First-principles data

[PET-OMat-S (machine-learned potential)] C₂CrTi₃ (No. 194): elastic constant C44 = 76.22 GPa, Poisson's ratio (Hill average) = 0.306, longitudinal speed of sound in a polycrystal = 8.248 km/s, transverse speed of sound in a polycrystal = 4.364 km/s, elastic Debye temperature = 632.7 K
[MACE-MPA-0 (machine-learned potential)] MgN₂Sn (No. 156) (remark: without LO-TO splitting): highest zone-center phonon = 631 cm⁻¹
[DFT-PBE] AlH3 (R-3c): volume = 8.6 Å³ per atom; vs experiment: AlH3 (Pnnm): volume = 9.52 Å³/atom (293 K, diffraction)
[MACE-MPA-0 (machine-learned potential)] SnBrI, sheet (remark: without LO-TO splitting): highest zone-center phonon = 144 cm⁻¹
[DFT-PBEsol] TaNb4N5 (Cm), -2% uniaxial strain along [001]: density of states within about 0.2 eV of the Fermi level = 0.109 states/eV per atom, energy relative to the unstrained cell = 9.103 meV/atom, uniaxial stress, positive in tension = -13.44 GPa
[DFT-PBE] ordered Al₀.₅Ga₀.₅P (No. 115), P4̄m2 site ordering, fraction of unlike pairs = 22%: formation energy = -0.52 eV per atom
[DFT-PBEsol] cubic BaTiO3 (Pm-3m), -0.8% biaxial strain in the (001) plane: lowest optical phonon at the zone centre (negative if imaginary) = -197.6 cm⁻¹
[MACE-MPA-0 (machine-learned potential)] LuGa2AlO6 (R3): lowest optical phonon at the zone centre (negative if imaginary) = 136.2 cm⁻¹
[DFT-PBE] O₃SrTi (No. 99): lowest optical phonon at the zone centre (negative if imaginary) = -69.27 cm⁻¹, mean electronic relative permittivity = 5.993, long-wavelength refractive index (mean over directions) = 2.448, birefringence (extraordinary less ordinary index) = -0.101; vs experiment: O3SrTi (Pm-3m): electronic permittivity = 6.1 (refractive index squared); O3SrTi (cubic, Pm-3m): refractive index = 2.41 (298 K); O3SrTi (phase not stated): size of the birefringence = 0.0024 (single crystal, fully 18O-substituted, approximate low-temperature maximum, under 1.40 kV/cm along [110], rotating analyzer)
[PET-MAD-S 1.6 (machine-learned potential)] HfSi₄TaV₂ (No. 47): volume = 14.7 Å³ per atom
[WC] FeNiPdPt (No. 47), (010)-plane biaxial strain: -2.4%: density of states within about 0.2 eV of the Fermi level = 0.896 states/eV per atom, mean Fermi velocity = 3.102 10⁵ m/s, spin polarisation near the Fermi level = -53.66 %, largest spin moment on one atom = 3.188 μB
[DFT-PBE] Ga₂NP (No. 160), at p = 3 GPa: density of states within about 0.2 eV of the Fermi level = 0.076 states/eV per atom
[DFT-PBE] W7Co (Cmmm): calculated band gap = 0.00 eV
[GFN1-xTB (tight binding)] CGe₃Si₄ (No. 215), (111)-plane biaxial strain: +3%: volume = 20.3 Å³ per atom
[MACE-MPA-0 (machine-learned potential)] ZrP2 (Pnma), +2% uniaxial strain along [010]: volume = 16.4 Å³ per atom; vs experiment: unstrained ZrP2 (Pnma): volume = 16.69 Å³/atom (diffraction)
[DFT (LDA)] LaLuO₆Sc₂ (No. 164): density = 6.170 g/cm³, mean distance to the nearest neighbour = 2.077 Å, lattice constant a = 3.588 Å, lattice constant c = 12.06 Å, mean distance from the Lu site to its 6 nearest neighbours = 2.258 Å
[DFT (LDA)] CdO₂Sn (No. 99): volume = 16.2 Å³ per atom
[MACE-MPA-0 (machine-learned potential)] Ba₂NbO₆Ru (No. 123): bulk modulus = 155 GPa
[PBE+D3(BJ)] ordered W₀.₅Mo₀.₅S₂ (No. 187): static dielectric constant = 12.3
[PBE+D3(BJ)] AlAs₆Ga₅ (No. 156), +0.8% uniaxial strain parallel to [11̄00] (remark: doubtful: the gap is so narrow that the bands may be inverted): electron effective mass = 0.02 electron masses
[DFT-r2SCAN] HfO₈Sn₃ (No. 111), at p = 4 GPa: calculated smallest direct gap = 2.608 eV
[r2SCAN+rVV10] Mo4ZrN5 (Immm): density of states within about 0.2 eV of the Fermi level = 0.478 states/eV per atom
[DFT-r2SCAN] S₃Se₃Sn₂Ta (No. 156), at p = 0.5 GPa: density of states within about 0.2 eV of the Fermi level = 0.240 states/eV per atom
[DFT-PBE] Co₆Ga₆Mg (No. 191): largest spin moment on one atom = 0.690 μB
[DFT (LDA)] AlCu₉IrPt (No. 44), (001)-plane biaxial strain: -1.5%: volume = 11.8 Å³ per atom
[PET-MAD-S 1.6 (machine-learned potential)] Ga2AlNSb2 (I-4m2), +2% biaxial strain in the (110) plane: energy relative to the unstrained cell = 4.920 meV/atom, mean in-plane stress, positive in tension = 1.772 GPa
[optB88-vdW] A15 IrNb₃: density of states within about 0.2 eV of the Fermi level = 0.712 states/eV per atom
[DFT-PBE] CdMgO₄Zn₂ (No. 156), (0001)-plane biaxial strain: -0.5%: volume = 13.3 Å³ per atom
[DFT-r2SCAN] CsCl-type HgLi (remark: without LO-TO splitting): highest zone-center phonon = 261 cm⁻¹
[PET-MAD-S 1.6 (machine-learned potential)] Al₂As₄BGa (No. 156): lowest optical phonon at the zone centre (negative if imaginary) = 62.19 cm⁻¹
[DFT-PBE] HfZrTiSiO8 (I-4m2), +2% biaxial strain in the (110) plane: lattice constant a = 6.734 Å, lattice constant c = 6.338 Å, density = 5.478 g/cm³, mean distance to the nearest neighbour = 1.803 Å, shortest distance from Si to its first shell of neighbours = 1.659 Å, longest distance from Si to its first shell of neighbours = 1.659 Å
[DFT-r2SCAN] FeMn₂O₄ (No. 44): largest spin moment on one atom = 4.470 μB